First-principles data

With HSE06, we obtain for an Al3PAs2(1 0 0) slab (I-4m2) (9.9 Å thin film) a calculated smallest direct gap of 1.765 eV. Calculations on InBiSe2Te (R3m) with optB86b-vdW yield a calculated smallest direct gap of 0.488 eV. Calculations on a HfAg2BaO4(0 1 0) slab (C2/m) (5.1 Å thin film) with PBEsol yield a calculated smallest direct gap of 1.085 eV. When ZrTiO4 (alloy, Pbcn) is measured, the band gap is 3.65 eV (diffuse reflectance at room temperature). With HSE06, we obtain for zirconium titanate (P2/c) a calculated smallest direct gap of 4.459 eV. Calculations on a Zn3CdMgS5(11-20) slab (R3m) (7.8 Å thin film) with revPBE+D3(BJ) yield a calculated smallest direct gap of 2.849 eV. With PBEsol, we obtain for the (111) surface of Ba2Si (Fm-3m) (18.5 Å film) a calculated smallest direct gap of 0.150 eV. With PBEsol, we obtain for a film, in (11-20) orientation, of ZnMgSe2 (thickness t ≈ 8 Å) a calculated smallest direct gap of 2.393 eV. Experiment gives In0.5Ga0.5N (alloy, wurtzite, P63mc) a band gap of 1.75 eV (film, 295 K, optical absorption). With PBE+D3, we obtain for GaInN2 (Pmc2_1) a calculated smallest direct gap of 0.573 eV. As measured, In0.75Ga0.25P (P63mc) has a band gap of 1.6 eV (nanostructure, 10 K, photoluminescence assigned to band-to-band emission). With PBEsol, we obtain for a GaIn3P4(0 1 0) slab (Cm) (8.1 Å thin film) a calculated smallest direct gap of 1.618 eV. Calculations on a film, in (001) orientation, of tellurium dioxide (thickness t ≈ 9 Å) with HSE06@PBE yield a calculated smallest direct gap of 3.880 eV. In the lab, GaTe (C2/m) shows a band gap of 1.67 eV (nanostructure, 4 layers, room-temperature photoluminescence peak). Calculations on a sheet of monoclinic GaTe (C2/m) (1 layer) with HSE06@PBE (remark: doubtful: the k-mesh, or the interpolation on it, may be too coarse) yield a calculated smallest direct gap of 1.767 eV. Calculations on an InB3P2Sb2(11-20) slab (R3m) (3.7 Å thin film) with HSE03 yield a calculated smallest direct gap of 1.738 eV. With PBE, we obtain for hafnium titanate (P2/c) a calculated smallest direct gap of 2.872 eV. Experiment gives bulk CuBS2 (I-42d) a band gap of 3.61 eV (powder, UV-Vis diffuse reflectance). With LDA, we obtain for a chalcopyrite CuBS2(1 1 0) slab (5.3 Å thin film) a calculated smallest direct gap of 1.246 eV. With AM05, we obtain for a SnAg2BaSe4(0 1 0) slab (I222) (7.4 Å thin film) a calculated smallest direct gap of 1.473 eV. Experimentally, bulk HfO2 (monoclinic, P21/c) has a smallest direct gap of 5.61 eV (powder, 300 K, diffuse reflectance). With PBEsol, we obtain for a tetragonal hafnia(1 0 0) slab (7.2 Å thin film) a calculated smallest direct gap of 3.918 eV. Calculations on a sheet of HfTiN2Cl2 (P21/m) (2 layers) with rev-vdW-DF2 yield a calculated smallest direct gap of 1.160 eV. When bulk PbSe (rocksalt, Fm-3m) is measured, the smallest direct gap is 0.29 eV (300 K, direct). With HSEsol, we obtain for an ultrathin sheet of lead(II) selenide (Cmcm) (4-layer stack) a calculated smallest direct gap of 1.361 eV. Calculations on an ultrathin sheet of GeSb2SeTe3 (R3m) (1-layer slab) with LDA (VWN) yield a calculated smallest direct gap of 0.460 eV. In the lab, bulk GaN (zincblende, F-43m) shows a band gap of 3.3 eV (0 K). Calculations on a cubic gallium(III) nitride(1 1 0) slab (11.1 Å thin film) with HSE06@PBE yield a calculated smallest direct gap of 2.812 eV. With HSE06@PBE, we obtain for an ultrathin sheet of brucite-type H2CdO2 (1-layer slab) a calculated smallest direct gap of 3.899 eV. Calculations on a film, in (110) orientation, of lithium iodide (thickness t ≈ 11 Å) with PBE+D3(BJ)+SOC yield a calculated smallest direct gap of 3.506 eV. In experiments on bulk CdSe (hexagonal, P63mc), the band gap is 1.8 eV. Calculations on a wurtzite cadmium selenide(10-10) slab (P6_3mc) (14.9 Å thin film) with HSE06 yield a calculated smallest direct gap of 1.958 eV. When bulk TiS3 (P21/m) is measured, the band gap is 1.3 eV. With revPBE, we obtain for an ultrathin sheet of titanium trisulfide (P2_1/m) (2-layer stack) a calculated smallest direct gap of 0.314 eV. Calculations on an ultrathin sheet of Janus SnSSe (1-layer slab) with LDA yield a calculated smallest direct gap of 1.340 eV. Experimentally, bulk NiO (R-3m) has a band gap of 4.0 eV (powder, O K-edge x-ray emission and absorption). Calculations on a nickel(II) oxide(1 0 1) slab (P4_2/mmc) (12.1 Å thin film) with PBEsol+U yield a calculated smallest direct gap of 1.609 eV. Calculations on a sheet of 3R-MoS2 (R3m) (5 layers) with HSE06@PBE yield a calculated smallest direct gap of 2.122 eV. Calculations on a sheet of In2SeS (P-3m1) (1 layer) with GLLB-SC yield a calculated smallest direct gap of 3.059 eV. Calculations on a film, in (110) orientation, of aluminum nitride (t ≈ 11 Å, outermost Al atoms replaced with B) with PW91 yield a calculated smallest direct gap of 1.444 eV. Calculations on a HgCdTe2(1 1 0) slab (Pmc2_1) (8.0 Å thin film) with HSE06 yield a calculated smallest direct gap of 1.686 eV. With HSE06@PBE, we obtain for a MgCdSTe(11-20) slab (P3m1) (6.5 Å thin film) a calculated smallest direct gap of 2.881 eV. Calculations on In5GaSe6 (Cm) with PBE+D3 yield a calculated smallest direct gap of 0.354 eV.